## lithium gallium disulfide (P3m1)
PBE results
mean atomic volume: 21.4 A^3/atom
observed: LiGaS2 (Pna21): volume = 20.01 Å³/atom (diffraction)

## C₂TiV (Fd3̄m)
GFN1-xTB (tight binding) results
Voigt–Reuss–Hill shear modulus: 128.1 GPa
isotropic Young's modulus in the Voigt–Reuss–Hill (VRH) scheme: 327.7 GPa
ω_max(Γ) of the simulation cell: 581.1 cm⁻¹
energy relative to the R3̄m ordering: -9.472 meV per atom
Hill-averaged Poisson ratio: 0.279
aggregate compressional wave velocity VP: 8.628 km s⁻¹

## B27 iron monoboride, AFM stacking of FM (010) layers
LDA results
DOS within ~0.2 eV of EF: 1.007 states/eV per atom
maximum spin magnetic moment on a single atom: 0.787 μ_B
energy relative to the ferromagnetically initialized state: 62.82 meV per Fe atom
observed: FeB (Pnma): ordered moment = 1.1 μB (for Fe, 4 K, magnetisation)

## cubic F₆InKRb₂, (001) plane strained biaxially by +3.6%, remaining dimensions unchanged
r2SCAN results
electron effective mass: 0.57 mₑ

## gallium(III) antimonide, +1% isotropic strain within the (001) plane
r2SCAN results
E(ε) − E(0): 1.405 meV per atom
average in-plane normal stress (+ tensile, − compressive): 0.902 GPa

## potassium metaniobate (P4mm), uniaxial strain ∥ [110]: -1.5%
LDA results
remark: doubtful
electron effective mass: 0.40 mₑ

## spinel FeNi₂S₄, +1.5% isotropic strain within the (111) plane
LDA results
computed Eg: 0.00 eV

## TiMoN2 (P-3m1)
PET-OMat-S (machine-learned potential) results
elastic stiffness constant C44: 210.7 GPa

## osmium sesquisilicide (P4̄c2)
HSE06 results
computed Eg: 1.34 eV
observed: Os2Si3 (Ru2Si3 type, orthorhombic, Pbcn): band gap = 2.3 eV (300 K, direct)

## L12 AgAu₃ (Pm3̄m)
r2SCAN results
DOS within ~0.2 eV of EF: 0.258 states/eV per atom
avg. Fermi velocity vF: 10.73 10⁵ m/s

## HfS₄V, sheet, uniaxially strained in-plane by +0.8%, normal to a shortest lattice vector
PBEsol results
unit-cell parameter a: 3.388 Å
lattice parameter b: 5.937 Å
average nearest-neighbor distance: 2.402 Å
separation of the outermost nuclei along the surface normal: 2.950 Å
minimum first-shell distance around S: 2.378 Å
first-shell S bond distance (max.): 2.508 Å

## ordered SnSe₀.₂₅S₀.₇₅ (Pm3̄m)
MACE-MPA-0 (machine-learned potential) results
ΔHf: -0.41 eV/atom

## boron nitride (P6̄m2), (0001) plane strained biaxially by +3%, remaining dimensions unchanged
r²SCAN+rVV10 results
remark: without LO-TO splitting
maximum zone-center phonon frequency (no LO-TO splitting): 1208 cm⁻¹
observed: unstrained BN (hexagonal, P63/mmc): highest zone-centre phonon = 1370 cm⁻¹ (Lorentz oscillator parameters from literature infrared data)

## B₂Co₂MnNi (Cm)
PET-OMat-S (machine-learned potential) results
bulk modulus: 222 GPa

## AuCuSn2 (Pnnm)
CHGNet 0.3.0 (machine-learned potential) results
mean atomic volume: 21.6 A^3/atom

## Ag₄O₄PbSr (C2), +1.5% isotropic strain within the (010) plane
PBE results
mean atomic volume: 19.2 A^3/atom

## AlGa₅P₆ (P3m1)
HSE06@PBE results
computed direct gap Eg,dir: 2.148 eV

## BaPbZr2O6 (Pmm2), -0.5% uniaxial strain along [001]
PET-OMat-S (machine-learned potential) results
E(ε) − E(0): 0.193 meV per atom
uniaxial normal stress (compression negative): -0.833 GPa

## B₆Ba₂NiO₁₂ (R3̄)
PBE+U results
maximum spin magnetic moment on a single atom: 1.820 μ_B

## BiC₂GaTi₄ (P6̄m2), uniaxial strain ∥ [0001]: -0.75%
PBEsol results
DOS within ~0.2 eV of EF: 0.473 states/eV per atom

## Fe₂MnNi₃ (C2/m), (100) plane strained biaxially by -1.5%, remaining dimensions unchanged
PBEsol results
computed Eg: 0.00 eV

## ordered MoTe₀.₇₅S₁.₂₅ (Cm), -1.5% isotropic strain within the (100) plane
GLLB-SC results
electron effective mass: 0.54 mₑ

## ordered MoS₀.₅Se₁.₅, sheet, uniaxially strained by +3% along a shortest lattice vector
PBEsol results
transverse in-plane strain ε_trans: -0.700 %

## B₄NbSc (P6/mmm)
LAK results
ΔHf: -0.88 eV/atom

## iron(III) oxyfluoride (P4₂/m)
r2SCAN results
magnetic moment per atom: 0.00 μ_B/atom

## SnGe (P63mc)
GFN1-xTB (tight binding) results
mean atomic volume: 28.3 A^3/atom

## GaIn₂N₃ (P3m1)
PET-MAD-S 1.6 (machine-learned potential) results
ΔHf: -0.23 eV/atom

## GeSi₅ (I4̄m2), -1.5% isotropic strain within the (110) plane
Tersoff (force field) results
E(ε) − E(0): 4.199 meV per atom
average in-plane normal stress (+ tensile, − compressive): -2.216 GPa

## HfO₈Ti₂Zr (P4̄m2)
PBEsol results
unit-cell parameter a: 3.882 Å
lattice parameter c: 10.09 Å
mass per unit volume: 5.390 g/cc
average nearest-neighbor distance: 1.979 Å

## Ni₂PdPt (C2/m)
SevenNet-0 (machine-learned potential) results
lowest optical phonon frequency at Γ (imaginary shown as negative): 96.08 cm⁻¹

## As₂Ga₃Sb (Cm)
r2SCAN results
mean atomic volume: 24.7 A^3/atom

## Br₂Cl₂HgMg (Cm)
PBE+D3(BJ) results
average Hg-site bond length (6 nearest neighbors): 2.764 Å